r²SCAN+rVV10 run on ordered Na₀.₅Li₀.₅GaTe₂ [#15] finished: ΔHf = -0.64 eV per atom
r2SCAN run on Pb3MgTa2O9 [P3m1] finished: ΔHf = -2.40 eV per atom
r2SCAN run on KP₂N₃F₂ [#162] finished: ΔHf = -1.50 eV per atom
PBEsol run on Ba₃PdN [#63] finished: ΔHf = -0.43 eV per atom
r2SCAN run on K₄Ta₄Si₃O₁₈ [#215] finished: ΔHf = -2.89 eV per atom
PBE run on Sc₅Si₃ [#193] finished: ΔHf = -0.77 eV per atom [measured: formation enthalpy = -719.1 kJ/mol (solute-solvent drop calorimetry at 1473 K)]
PBE run on LiBa₂LaPb₂ [#115] finished: ΔHf = -0.54 eV per atom
r²SCAN+rVV10 run on K₂TlTaS₄ [#114], treated as non-magnetic finished: ΔHf = -1.24 eV per atom
optB86b-vdW run on C₂Cl₆ [#148] finished: ΔHf = -0.31 eV per atom
r2SCAN run on LuMgF₅ [#51] finished: ΔHf = -4.06 eV per atom
PBE run on YCd₃In₄ [#123] finished: ΔHf = -0.15 eV per atom
r²SCAN+rVV10 run on Na₂SrPdBi₄ [#129] finished: ΔHf = -0.51 eV per atom
rev-vdW-DF2 run on HCN [#44] finished: ΔHf = 0.32 eV per atom
r2SCAN run on Ho2CBi [P63/mmc] finished: ΔHf = -0.76 eV per atom
r2SCAN run on Sr3CdZn5O9 [Cc] finished: ΔHf = -2.00 eV per atom
HSE06 run on NaMoO₃F [#7] finished: ΔHf = -2.16 eV per atom
r2SCAN run on LuTaO₄ [#4] finished: ΔHf = -3.46 eV per atom
r²SCAN+rVV10 run on chalcopyrite InGaP2 [I-42d] finished: ΔHf = -0.42 eV per atom
r2SCAN run on Tl2Ac2CdSe5 [P3m1] finished: ΔHf = -1.46 eV per atom
LDA run on Sc3B4 [R-3m] finished: ΔHf = -0.78 eV per atom
r²SCAN+rVV10 run on YScCl₃ [#12] finished: ΔHf = -2.17 eV per atom
r2SCAN run on SbCl₃ [#176] finished: ΔHf = -0.90 eV per atom [measured: SbCl3 (orthorhombic, Pnma): formation enthalpy = -382.2 kJ/mol (298 K)]
PBEsol run on Ta5Mo2B4C4 [Immm] finished: ΔHf = -0.70 eV per atom
r²SCAN+rVV10 run on ZnBe₂I₄Br₂ [#72] finished: ΔHf = -0.79 eV per atom
r²SCAN+rVV10 run on Sr₃As₁₁P₃ [#4] finished: ΔHf = -0.50 eV per atom
r²SCAN+rVV10 run on Nb5B8Cl2 [P-3m1] finished: ΔHf = -0.90 eV per atom
r²SCAN+rVV10 run on Th₂Pd₂Se [#139] finished: ΔHf = -1.25 eV per atom
PBE run on LiSrAuSbAs [#129] finished: ΔHf = -0.71 eV per atom
r²SCAN+rVV10 run on Ba₂NiPtO₆ [#164] finished: ΔHf = -1.89 eV per atom
r2SCAN run on Sc₆Ir₇Al₁₆ [#225] finished: ΔHf = -0.95 eV per atom
r²SCAN+D4 run on LuSeCl [#60] finished: ΔHf = -2.30 eV per atom
r²SCAN+rVV10 run on KAuTe₂ [#127] finished: ΔHf = -0.58 eV per atom